{"compound": "rhombohedral GeInTe3", "space_group": "R-3, No. 148", "system": "temperature: 300", "experiment": "thermal conductivity 0.78 W/(m K) (polycrystal, 295 K, laser flash with Dulong-Petit heat capacity)", "method": "HSE06+D3", "highest principal lattice thermal conductivity at 300 K from the Peierls–Boltzmann equation with the HSE06 hybrid functional [W m-1 K-1]": 1.92, "direction-averaged LTC in the isotopically pure limit at 300 K (phonon BTE at the HSE06 level) [W m-1 K-1]": 1.56, "fractional four-phonon scattering rate Γ4/Γ_tot of heat-carrying phonons at 300 K from the HSE06 Boltzmann transport equation (BTE) [%]": 6.4, "thermal-conductivity-weighted median phonon mean free path at 300 K from HSE06 BTE calculations [nm]": 29.8, "lattice thermal conductivity along the a axis at 300 K from the Boltzmann transport equation with HSE06 [W m-1 K-1]": 1.92, "lattice thermal conductivity along the b axis at 300 K from the Boltzmann transport equation with HSE06 [W m-1 K-1]": 1.92}
{"compound": "tetragonal AgInPo4Zn2", "space_group": "I-4, No. 82", "method": "r2SCAN meta-GGA", "formation enthalpy [eV per atom]": -0.25}
{"compound": "hexagonal O4RaSn3", "space_group": "P-62c, No. 190", "method": "HSE06 hybrid DFT", "volume per atom [A^3/atom]": 20.4}
{"compound": "orthorhombic SSc4Se3", "space_group": "Cmmm, No. 65", "method": "phonons alone in r²SCAN, at 300 K", "electron λ_mfp (300 K, r2SCAN) [nm]": 3.2}
{"compound": "tetragonal Cr8V", "space_group": "I4/mmm, No. 139", "method": "r2SCAN meta-GGA", "volume per atom [A^3/atom]": 12.9}
{"compound": "B2 RhY", "method": "r2SCAN meta-GGA", "Drude momentum relaxation time of electrons at 300 K in r2SCAN, with any spin-orbit coupling correction included [fs]": 39.2, "electrical resistivity due to phonon scattering at 77 K in the Ziman approximation, using r2SCAN with any correction for spin-orbit interaction [μΩ-cm]": 1.13, "ωp (r2SCAN + SOC correction, if any) [eV]": 4.59, "temperature coefficient of the phonon-limited resistivity at 300 K (r2SCAN, with any spin-orbit correction) [% per K]": 0.350, "resistivity anisotropy ρ_max/ρ_min (r2SCAN, with any spin-orbit correction)": 1.00, "r2SCAN electron-phonon resistivity at 300 K in the lowest-resistivity direction, including any SOC correction [μΩ-cm]": 5.92}
{"compound": "triclinic K2Se3Sn", "space_group": "P-1, No. 2", "method": "r2SCAN meta-GGA", "net magnetization [μ_B/atom]": 0.00}
{"compound": "monoclinic AlCa6Cr3O24Si6", "space_group": "C2/c, No. 15", "method": "r²SCAN+U", "remark": "without scattering by spins", "BTE-calculated LTC along the a axis at 300 K using r2SCAN+U [W m-1 K-1]": 9.11, "b-axis κL at 300 K from the phonon BTE with r2SCAN+U [W m-1 K-1]": 9.33, "phonon thermal conductivity in the c direction at 300 K from the BTE with r2SCAN+U force constants [W m-1 K-1]": 9.28, "lattice thermal conductivity along the most conductive direction at 300 K (BTE, r2SCAN+U) [W m-1 K-1]": 9.88, "average lattice thermal conductivity of the isotopically pure crystal at 300 K (BTE, r2SCAN+U) [W m-1 K-1]": 9.48}
{"compound": "trigonal BaCaGa4O8", "space_group": "P-31m, No. 162", "method": "HSEsol", "calculated direct gap Eg^dir [eV]": 4.62, "calculated density [g/cm3]": 5.18, "decomposition energy (negative if stable) [meV atom⁻¹]": -3}
{"compound": "LuO3Pr perovskite", "method": "r²SCANh, of the electrons alone, at long wavelengths", "optical birefringence": 0.065, "refractive index": 2.029}
{"compound": "orthorhombic SZr3", "space_group": "Cmcm, No. 63", "method": "r²SCAN, from the optical spectrum", "Drude plasma energy ħω_p [eV]": 2.62}
{"compound": "monoclinic I6Na2RbY", "space_group": "C2, No. 5", "method": "r²SCAN+rVV10", "K0 [GPa]": 12}